GGA-PBEsol gives YHf₂Zr (Pmm2) (+3.6% uniaxial strain along [001]) an electronic density of states near the Fermi level (within about 0.2 eV) of 0.882 states/eV per atom, a Fermi-surface average of v_F of 2.781 10⁵ m/s, a strain-induced change in total energy of 10.92 meV per atom and a uniaxial stress (tension positive) of 3.933 GPa. r2SCAN+D3(BJ) gives HgS (mercury(II) sulfide) (P3₁21) an electronic density of states near the Fermi level (within about 0.2 eV) of 0.329 states/eV per atom. DFT-LDA predicts that K2CdHgI6 (P4/mmm) (at 4.5 GPa) has an electronic density of states near the Fermi level (within about 0.2 eV) of 0.145 states/eV per atom. DFT-LDA gives TaMoS₃Se (P3m1) (+2% uniaxial strain along [1-100], other dimensions held) an electronic density of states near the Fermi level (within about 0.2 eV) of 0.434 states/eV per atom, a strain-induced change in total energy of 4.594 meV per atom and a uniaxial stress (tension positive) of 4.010 GPa. r2SCAN+rVV10 predicts that ZrSi₂ (zirconium disilicide) (Fddd) has an electronic density of states near the Fermi level (within about 0.2 eV) of 0.307 states/eV per atom. GGA-PBE predicts that cubic monostrontium ruthenate has an electronic density of states near the Fermi level (within about 0.2 eV) of 0.497 states/eV per atom, a spin polarization near E_F of 1.30 % and a maximum spin magnetic moment on a single atom of 0.878 μ_B. As measured, SrRuO3 (Pnma) has an ordered moment of 1.4 μB (for Ru, neutron powder diffraction). vdW-DF-cx gives CsTiCl₃ (cesium trichlorotitanate(III)) (P6₃/mmc) (-0.5% biaxial strain in the (0001) plane) an electronic density of states near the Fermi level (within about 0.2 eV) of 0.542 states/eV per atom and a spin polarization near E_F of 87.97 %. TPSS gives PbBi (Pm-3m) an electronic density of states near the Fermi level (within about 0.2 eV) of 0.618 states/eV per atom and a Fermi-surface average of v_F of 11.20 10⁵ m/s. DFT-LDA gives CoPt2NiGe4 (Pm) an electronic density of states near the Fermi level (within about 0.2 eV) of 0.387 states/eV per atom. GGA-PBEsol predicts that Ca₂Ag₂CTe (P-6m2) (on the lattice of Sr2Ag2CTe) (remark: doubtful) has an electronic density of states near the Fermi level (within about 0.2 eV) of 0.043 states/eV per atom. LAK gives MoNbCo₄ (F-43m) an electronic density of states near the Fermi level (within about 0.2 eV) of 1.619 states/eV per atom. RPBE predicts that CsCl-type CoGa has an electronic density of states near the Fermi level (within about 0.2 eV) of 0.644 states/eV per atom and a Fermi-surface average of v_F of 2.453 10⁵ m/s.